Simulation summary

- szomolnokite (FeSO4·H2O) (C2/c, #15): revPBE bulk modulus 39 GPa [measured: bulk modulus 45.2 GPa (high-pressure XRD)]
- L12 LiAl3: HSE06+D3 bulk modulus 77 GPa
- cubic RbBH4 (F-43m, #216): rVV10 bulk modulus 16 GPa [measured: RbBH4 (Fm-3m): bulk modulus 14.5 GPa]
- paraelectric SbSI (Pnma): LDA, Reuss's bound, as under hydrostatic pressure bulk modulus 24 GPa
- RbTiO(PO4) (Pna21, #33): B3LYP bulk modulus 83 GPa
- monticellite (CaMgSiO4) (Pnma, #62): vdW-DF2 bulk modulus 99 GPa [measured: bulk modulus 113 GPa (monticellite, 300 K)]
- Nb4AlC3 (P63/mmc, #194): SCAN bulk modulus 226 GPa
- CeRhAs (Pnma, #62): r2SCAN, Reuss's bound at 300 K bulk modulus 80 GPa [measured: bulk modulus 70 GPa (250 K, synchrotron powder XRD in a diamond anvil cell to 2.5 GPa)]
- monoclinic CaSi2O5: optB86b-vdW, Reuss's bound, as under hydrostatic pressure bulk modulus 163 GPa [measured: bulk modulus 178.2 GPa (single crystal, single-crystal X-ray diffraction to 5.9 GPa)]
- ScF3 (Pm-3m, #221): AM05 bulk modulus 93 GPa [measured: bulk modulus 60 GPa (powder, high-pressure diffraction in silicone oil)]
- zinc blende GaP: r2SCAN meta-GGA bulk modulus 87 GPa [measured: bulk modulus 91.43 GPa]
- Cs2W3O9(TeO3) (P63, #173): revPBE, Reuss's bound, as under hydrostatic pressure bulk modulus 26 GPa
- rock salt SrTe (Fm-3m, #225): DFT (PBEsol) bulk modulus 36 GPa [measured: bulk modulus 40 GPa (powder, high-pressure X-ray diffraction)]
- Ni2Si (Pnma): LAK, Reuss's bound, as under hydrostatic pressure bulk modulus 176 GPa [measured: bulk modulus 147 GPa (Pbnm, third-order Birch-Murnaghan fit to 75 GPa, X-ray diffraction)]
- K (Im-3m, #229): HSE06+D3 bulk modulus 4 GPa [measured: bulk modulus 3.1 GPa (bcc, 298 K)]
- perovskite KZnF3: SCAN bulk modulus 89 GPa [measured: bulk modulus 79.97 GPa (cubic perovskite, 295 K, adiabatic, from single-crystal elastic constants, ultrasonic pulse)]